| Formula | Space group | System | Theory | Remark | Result | observed |
|---|---|---|---|---|---|---|
| monoclinic MgCd<sub>2</sub>HgTe<sub>4</sub> | Cm, #8 | uniaxially strained by +2.4% along [001], zero transverse strain | PBE+D3(BJ) | - | CBM effective mass 0.07 m_0 | - |
| orthorhombic LaSi | Cmcm, #63 | - | PET-OMat-S (machine-learned potential) | without LO-TO splitting | maximum zone-center phonon frequency (no LO-TO splitting) 288 cm⁻¹ | - |
| cubic ordered AlAs<sub>0.75</sub>P<sub>0.25</sub> | P-43m, #215 | - | DFT (LDA) | - | bulk modulus K 78 GPa | - |
| NbMoRuCo | Pmmm | -1% biaxial strain in the (100) plane | DFT (LDA) | - | average DOS within approximately ±0.2 eV of the Fermi level 1.058 states/eV per atom; average v<sub>F</sub> 4.638 10⁵ m/s; total energy per atom referenced to zero strain 2.404 meV per atom; mean in-plane normal stress in the tension-positive convention -2.858 GPa | - |
| InGaS3 | R-3 | - | DFT-PBE | - | density 4.489 g/cc; average nearest-neighbor distance ⟨d<sub>NN</sub>⟩ 2.472 Å; lattice parameter a 6.423 Å; unit cell dimension c 17.44 Å; ⟨d<sub>NN</sub>⟩ (S site, 4-fold coordination) 2.580 Å | - |
| trigonal WPtSe<sub>4</sub> | P3m1, #156 | - | vdW-DF-cx | doubtful: it includes the strain energy of another functional's geometry | ΔE<sub>f</sub> -0.25 eV per atom | - |
| rhombohedral HgZnSTe | R3m, #160 | - | PET-OMat-S (machine-learned potential) | without LO-TO splitting | maximum zone-center phonon frequency (no LO-TO splitting) 292 cm⁻¹ | - |
| monoclinic HfO<sub>2</sub> | - | +1.6% uniaxial deformation along [010] | HSE06+D3(BJ) | - | calculated energy band gap 5.64 eV | unstrained HfO2 (P21/c): band gap 5.9 eV |